Computed values

Q: What does vdW-DF-cx give for a (100) slab of ordered PbSe0.2Te0.8 [C2/m] (thickness t = 13.2 Å)?
A: The IP is 4.7 eV.

Task: estimate the hybrid DFT (HSE06) result for the (110) surface of SrCaPCl [P4/mmm] (15.2 Å film).
Answer: theoretical minimum direct band gap 1.384 eV

Task: estimate the DFT (PBEsol) result for Ca3PI3 [I4132].
Answer: E_form -1.7 eV/atom

Q: What does PBE+D3(BJ) give for Ge substituting for As (site 1 of 2) in Al5P3As2 [R3m] (1 in 8) (remark: doubtful: it includes the strain energy of another functional's geometry)?
A: The substitutional energy is 1.8 eV.

Task: estimate the DFT (PBE) result for a (010)-oriented film of NbWMo (thickness t ≈ 9 Å (ordered-cell indices), Si substitution at the outermost Mo sites).
Answer: DOS within ~0.2 eV of EF 0.793 states/eV per atom

Task: estimate the DFT (PBE) result for the (110) surface of NbP [I41md] (4.7 Å film).
Answer: E_vac − EF 4.6 eV

Q: What does revPBE give for a (10-10) slab of TaN (tantalum nitride) [P-62m] (thickness t = 12.1 Å)?
A: The DOS within ~0.2 eV of EF is 0.350 states/eV per atom.

Task: estimate the DFT (PBEsol) result for RuCuAl4 [I422].
Answer: V/N 15 Å3/atom

Task: estimate the DFT (PBE) result for a neutral oxygen vacancy defect (VO) (site 3 of 4) in a sheet of W4S3O5 (supercell of 36 atoms).
Answer: theoretical largest spacing between adjacent energy levels near the Fermi level 0.865 eV and theoretical ε(lowest unoccupied) − ε(highest occupied) 0.865 eV

Task: estimate the PBEsol0 result for C [Fd-3m].
Answer: theoretical band gap 6.2 eV
Experimentally, C (Fd-3m) has a band gap of 5.5 eV (diamond, bulk).

Q: What does PBE0@PBE give for an atomically thin sheet of gamma-indium monoselenide [R3m] (3-layer slab)?
A: The E_vac − E_CBM is 4.2 eV.
In the lab, InSe (layered, R3m) shows an electron affinity of 4.45 eV (few layers).

Q: What does DFT (PBE) give for a (010)-oriented film of InI (indium(I) iodide) (thickness of about 12 Å, with substitution of the outermost In by Tl)?
A: The E_vac − E_CBM is 2.6 eV.

Q: What does PET-OMat-S (machine-learned potential) give for a neutral Cd-on-Se antisite in zinc-blende CdSe [F-43m] (32-atom cell, Cd-rich)?
A: The formation energy is 1.9 eV.

Task: estimate the DFT (PBEsol) result for substitutional tellurium on the phosphorus site (TeP) in zinc-blende gallium phosphide (1 out of 16).
Answer: substitutional energy 1.5 eV

Q: What does r2SCAN+SOC give for a neutral H interstitial in C15 TaV2 [Fd-3m] (24-atom cell)?
A: The DOS within ~0.4 eV of EF is 1.130 states/eV per atom.

Task: estimate the PET-MAD-S 1.6 (machine-learned potential) result for a (100) slab of WGeSi [I4mm] (thickness t = 4.9 Å).
Answer: E_surf 2.2 J/m2

Task: estimate the DFT (LDA) result for substitutional cadmium on the titanium site (CdTi) in α-titanium trichloride (x_Cd = 25%) (remark: doubtful).
Answer: DOS within ~0.4 eV of EF 0.528 states/eV per atom and spin polarization near the Fermi level 69.75 %

Task: estimate the DFT (PBEsol) result for a (10-10) slab of TiN (titanium nitride) [P6_3/mmc] (thickness t = 10.1 Å).
Answer: theoretical band gap 0.0 eV
When bulk TiN (phase not stated) is measured, the band gap is 0 eV (metallic, no gap).

Q: What does LAK give for LaScBi2Al4O12 [P-42m] (remark: doubtful: it includes the strain energy of another functional's geometry)?
A: The E_mix (ref. LaBiAl2O6 and ScBiAl2O6, both P42/mcm) is -0.073 meV/atom.

Q: What does LAK give for ordered In0.2Ga0.6Al0.2P0.2As0.8 [Cm] (remark: doubtful: it includes the strain energy of another functional's geometry)?
A: The E_mix (ref. Ga4AlPAs4 and In4AlPAs4, both Imm2) is 12.33 meV/atom.

Task: estimate the r2SCAN+D3(BJ) result for substitutional nitrogen on the oxygen site (NO) in ordered BaZr0.5Ti0.5O3 [Fm-3m] (1 out of 24).
Answer: M_tot per cell 1 μ_B and largest local spin magnetic moment μ_spin 0.580 μ_B

Q: What does r2SCAN+rVV10 give for Al12P10SbAs [Amm2] (remark: doubtful: it includes the strain energy of another functional's geometry)?
A: The E_form is -0.7 eV/atom.

Task: estimate the DFT (LDA) result for F substituting for O (next to 1 W) in WO3 [P4/nmm] (under -0.8% of biaxial strain in the (001) plane, 1 in 24).
Answer: lattice constant a 5.263 Å, unit-cell parameter c 3.888 Å, average distance from the dopant site to its nearest neighbor 1.970 Å and change in average atomic volume -0.347 %

Task: estimate the DFT (PBEsol) result for BaZn2P2 [I4/mmm].
Answer: E_form -0.7 eV/atom